{"compound": "Pd4H3", "space_group": "R-3m", "method": "r²SCAN", "atomic volume [Å^3/atom]": 9.7}
{"compound": "ThAs (thorium monoarsenide)", "space_group": "P63/mmc, hexagonal", "method": "r²SCAN", "atomic volume [Å^3/atom]": 28.1, "experiment": "ThAs (Fm-3m): volume 26.62 Å³/atom (diffraction)"}
{"compound": "NaCaBO3", "space_group": "C2/m, monoclinic", "method": "r²SCAN", "atomic volume [Å^3/atom]": 12.3}
{"compound": "rubidium palladium sulfide (Rb2Pd3S4)", "space_group": "Fmmm, orthorhombic", "method": "r²SCAN+rVV10", "atomic volume [Å^3/atom]": 24.1}
{"compound": "A15 V3Pt", "space_group": "Pm-3n, cubic", "method": "r²SCAN", "atomic volume [Å^3/atom]": 13.8, "experiment": "volume 13.95 Å³/atom (diffraction)"}
{"compound": "cesium platinum carbide (Cs3PtC2)", "space_group": "P-31m, trigonal", "method": "GGA-PBEsol", "atomic volume [Å^3/atom]": 36.0}
{"compound": "Ga2Se5", "space_group": "P21", "method": "r²SCAN+D4", "atomic volume [Å^3/atom]": 28.4}
{"compound": "Na2AlBS4", "space_group": "P2/c, monoclinic", "method": "r²SCAN+rVV10", "atomic volume [Å^3/atom]": 19.0}
{"compound": "scandium tantalum sulfide (ScTaS4)", "space_group": "C2, monoclinic", "method": "r²SCAN", "atomic volume [Å^3/atom]": 22.5}
{"compound": "YSnTe2Se2", "space_group": "P4/nmm, tetragonal", "method": "r²SCAN+rVV10", "atomic volume [Å^3/atom]": 27.4}
{"compound": "CsInSiS4", "space_group": "I222, orthorhombic", "method": "r²SCAN", "atomic volume [Å^3/atom]": 32.6}
{"compound": "lithium mercury aluminum fluoride (LiHgAlF6)", "space_group": "P-31c, trigonal", "method": "r²SCAN", "atomic volume [Å^3/atom]": 11.8}